DFT results

As measured, SrVO3 (Pm-3m) has a volume of 11.33 Å³/atom (diffraction). When SrVO₃ in P2₁/m is calculated with HSE06, the volume is 15.2 Å³/atom.
We ran PBEsol on a (100)-oriented surface of KNaGdTaO₅ in P4/nmm (11.3 Å thick) and found that its surface energy is 0.72 J/m2.
We ran PBEsol on K₂SCl₆ in C2/m and found that its lowest optical phonon at the zone centre (negative if imaginary) is 14.93 cm⁻¹, its mean electronic relative permittivity is 3.899 and its long-wavelength refractive index (mean over directions) is 1.974.
We ran r²SCAN on the (001) surface of Fe4PdNi7 in P-1 (18.4 Å film) and found that its net magnetic moment is 1.45 μB/atom.
We ran r²SCAN on chlorine incorporated on the oxygen sublattice in a sheet of nickel dioxide (NiO₂) (1 out of 24) (remark: doubtful: differences from other cells or methods may come from unequal k-meshes, smearings or other settings) and found that its largest spin moment on one atom is 0.295 μB.
When the (110) surface of Fe5CoNi4 in P4/m (7.9 Å film) is calculated with r²SCAN+rVV10, the net magnetic moment is 2.00 μB/atom.
When Co₃PdNi₆ in P2₁/m is calculated with AM05, the net magnetic moment is 0.92 μB/atom.
We ran PBEsol on a neutral gallium-on-arsenic antisite in ordered Ga₀.₂Al₀.₈P₀.₈As₀.₂ in R3m (periodic cell with 70 atoms) (remark: doubtful) and found that its net spin moment of the cell is 0.213 μB and its largest spin moment on one atom is 0.022 μB.
We ran r²SCAN on a neutral fluorine interstitial in BaSrFeO₄ in Cmcm (28-atom supercell, elemental reference states) (remark: doubtful: the cells may differ in a second way, such as a distortion that only some of them made, so their differences needn't come from the stated change) and found that its formation energy is -2.11 eV.
When a (100) film of Rb2CdF2Cl2 (about 9 Å thick (on the ordered crystal's own axes), with Cu for the outermost Cd) is calculated with vdW-DF-cx, the net magnetic moment is 0.01 μB/atom.
When a (010)-oriented surface of Sr₂ScZrO₆ in P2₁/c (8.7 Å thick) is calculated with PBEsol, the work function is 6.29 eV.
We ran GAM on a (100)-cut slab of BaPt₂Zn₄ (about 8 Å thick, orientation given in the ordered crystal's axes, with gallium in place of the outermost zinc) and found that its work function is 3.73 eV.